First-principles data

## Sc2O2S (P63/mmc)
r²SCAN results
rigidity modulus: 75 GPa
modulus of elasticity: 193 GPa

## Sr2Cu3O5 (Cmmm)
r²SCAN results
rigidity modulus: 58 GPa
modulus of elasticity: 149 GPa

## Ta3LuO9 (#11)
r²SCAN results
rigidity modulus: 92 GPa
modulus of elasticity: 231 GPa

## black P
r2SCAN+rVV10 results
rigidity modulus: 22 GPa
modulus of elasticity: 55 GPa
lab value: Young's modulus 46 GPa (black phosphorus, suspended few-layer flakes 4-30 nm thick, in high vacuum, AFM nanoindentation); P (plastic crystal phase): shear modulus 1.8 GPa

## MoZrP (#129)
r²SCAN results
rigidity modulus: 70 GPa
modulus of elasticity: 184 GPa

## RhBa4O6 (#139)
r²SCAN results
rigidity modulus: 45 GPa
modulus of elasticity: 117 GPa

## RaMn2O(AsO4)2 (C2)
r2SCAN+U results
rigidity modulus: 28 GPa
modulus of elasticity: 72 GPa

## Ga2Sr2S5 (#61)
r2SCAN+rVV10 results
rigidity modulus: 27 GPa
modulus of elasticity: 68 GPa

## D022 Al3Ti (#139)
r²SCAN results
rigidity modulus: 98 GPa
modulus of elasticity: 228 GPa
lab value: shear modulus 93 GPa (tI8, polycrystal, average of single-crystal constants), Young's modulus 215.7 GPa (tI8, polycrystal, average of single-crystal constants)

## Bi2BaKO6 (#121)
r²SCAN results
rigidity modulus: 70 GPa
modulus of elasticity: 176 GPa

## KLaSi(CN2)4 (P21212)
r2SCAN+rVV10 results
rigidity modulus: 19 GPa
modulus of elasticity: 50 GPa

## ZnBe3Se4 (P-43m)
r2SCAN+rVV10 results
rigidity modulus: 47 GPa
modulus of elasticity: 118 GPa

## zinc blende HgSe
PBEsol results
rigidity modulus: 14 GPa
modulus of elasticity: 40 GPa
lab value: shear modulus 14.8 GPa (isotropic average of measured elastic constants)

## MnSnF6 (R-3)
r²SCAN results
rigidity modulus: 21 GPa
modulus of elasticity: 43 GPa

## Sn3NaTe4 (#65)
r2SCAN+rVV10 results
rigidity modulus: 20 GPa
modulus of elasticity: 53 GPa

## Ge3Te4 (#227)
r²SCAN results
rigidity modulus: 12 GPa
modulus of elasticity: 33 GPa

## NbRhGe (Pnma)
r²SCAN results
rigidity modulus: 99 GPa
modulus of elasticity: 258 GPa

## OsSbTe (#14)
r2SCAN+rVV10 results
rigidity modulus: 92 GPa
modulus of elasticity: 225 GPa

## AlB2-type ThSi2
r²SCAN results
rigidity modulus: 51 GPa
modulus of elasticity: 133 GPa

## SrCa2P2O8 (#166)
r²SCAN results
rigidity modulus: 46 GPa
modulus of elasticity: 120 GPa

## Zr3GeC (Cmcm)
r²SCAN results
rigidity modulus: 96 GPa
modulus of elasticity: 237 GPa

## Al6Fe6Tb (#71)
r²SCAN results
rigidity modulus: 88 GPa
modulus of elasticity: 212 GPa

## Mg6NiRh5 (Immm)
r²SCAN results
rigidity modulus: 64 GPa
modulus of elasticity: 163 GPa

## Ge2AsTe6 (#15)
r2SCAN+rVV10 results
rigidity modulus: 14 GPa
modulus of elasticity: 37 GPa